{"formula": "Au3AgSn4", "sg": "R3", "case": "+0.5% biaxial strain in the (0001) plane", "xc": "GGA-PBE", "lattice parameter a [angstrom]": 8.798, "unit-cell edge length c [angstrom]": 8.216, "calculated density [g cm⁻³]": 10.61, "mean nearest-neighbour distance [angstrom]": 2.898, "shortest Ag–X distance (X in the first shell) [angstrom]": 2.988, "longest Ag bond length in the first coordination shell [angstrom]": 3.147}
{"formula": "SrFe2As2 (Sr-122)", "sg": "I4/mmm", "xc": "GGA-PBE", "remark": "doubtful", "lattice parameter a [angstrom]": 3.968, "unit-cell edge length c [angstrom]": 11.61, "calculated density [g cm⁻³]": 6.341, "mean nearest-neighbour distance [angstrom]": 2.510, "measured": "a = 3.926, c = 12.375 Å (tetragonal ThCr2Si2 type, powder X-ray diffraction), density = 6.098 g/cm³ (ThCr2Si2 type, single crystal, 250 K, single-crystal x-ray diffraction)"}
{"formula": "CHf4N3", "sg": "Pmmm", "case": "-1.2% [001] uniaxial strain", "xc": "GGA-PBE", "lattice parameter a [angstrom]": 3.249, "lattice parameter b [angstrom]": 4.556, "unit-cell edge length c [angstrom]": 6.385, "calculated density [g cm⁻³]": 13.49, "mean nearest-neighbour distance [angstrom]": 2.264, "shortest Hf–X distance (X in the first shell) [angstrom]": 2.259}
{"formula": "Na3Co4Ge4", "sg": "I-43m", "xc": "GGA-PBE", "lattice parameter a [angstrom]": 7.221}
{"formula": "Ga (gallium)", "sg": "I-43d", "xc": "GGA-PBE", "lattice parameter a [angstrom]": 6.093, "calculated density [g cm⁻³]": 6.143, "mean nearest-neighbour distance [angstrom]": 2.850, "shortest Ga nearest-neighbor distance [angstrom]": 2.850, "measured": "Ga (complex, Cmce): density = 5.91 g/cm³ (298 K)"}
{"formula": "Co-Cu compound CoCu", "sg": "P-6m2", "case": "+1.6% [11-20] uniaxial strain", "xc": "GGA-PBEsol", "lattice parameter a [angstrom]": 2.453, "unit-cell edge length c [angstrom]": 4.153, "calculated density [g cm⁻³]": 9.291, "mean nearest-neighbour distance [angstrom]": 2.453, "shortest Co–X distance (X in the first shell) [angstrom]": 2.453, "longest Co bond length in the first coordination shell [angstrom]": 2.527}
{"formula": "Mn-Fe-Co compound MnFe2Co", "sg": "P3m1", "xc": "GGA-PBE", "lattice parameter a [angstrom]": 2.470, "unit-cell edge length c [angstrom]": 7.908, "calculated density [g cm⁻³]": 8.965, "mean nearest-neighbour distance [angstrom]": 2.417}
{"formula": "magnesium cadmium zinc oxide (Mg3CdZn2O6)", "sg": "Cm", "case": "biaxially strained by +2% in the (001) plane", "xc": "GGA-PBE", "lattice parameter a [angstrom]": 12.40, "lattice parameter b [angstrom]": 3.413, "unit-cell edge length c [angstrom]": 7.749, "calculated density [g cm⁻³]": 4.316, "mean nearest-neighbour distance [angstrom]": 2.019, "shortest O–X distance (X in the first shell) [angstrom]": 1.969}
{"formula": "magnesium tin oxide (MgSn5O6)", "case": "atomically thin sheet", "xc": "GGA-PBEsol", "lattice parameter a [angstrom]": 3.715, "lattice parameter b [angstrom]": 11.67, "mean nearest-neighbour distance [angstrom]": 2.134, "distance between the outermost atomic planes [angstrom]": 2.525}
{"formula": "rubidium platinum palladium fluoride (Rb4PtPdF12)", "sg": "R-3m", "case": "biaxially strained by -1.6% in the (0001) plane", "xc": "GGA-PBE", "lattice parameter a [angstrom]": 6.140, "unit-cell edge length c [angstrom]": 31.01, "calculated density [g cm⁻³]": 4.287, "mean nearest-neighbour distance [angstrom]": 2.208, "shortest F–X distance (X in the first shell) [angstrom]": 1.949, "longest F bond length in the first coordination shell [angstrom]": 1.968}
{"formula": "S2Se2TaW", "sg": "P3m1", "case": "+2.4% [1-100] uniaxial strain", "xc": "PBE+D3(BJ)", "lattice parameter a [angstrom]": 3.341, "unit-cell edge length c [angstrom]": 24.71, "calculated density [g cm⁻³]": 8.283, "mean nearest-neighbour distance [angstrom]": 2.491, "shortest W–X distance (X in the first shell) [angstrom]": 2.425, "longest W bond length in the first coordination shell [angstrom]": 2.566}
{"formula": "ordered Ge0.75Si1.25C", "sg": "Pm", "xc": "GGA-PBE", "lattice parameter a [angstrom]": 4.915, "lattice parameter b [angstrom]": 2.982, "unit-cell edge length c [angstrom]": 11.30, "calculated density [g cm⁻³]": 4.079, "mean nearest-neighbour distance [angstrom]": 1.939, "interaxial angle β in the conventional cell [deg]": 92.77}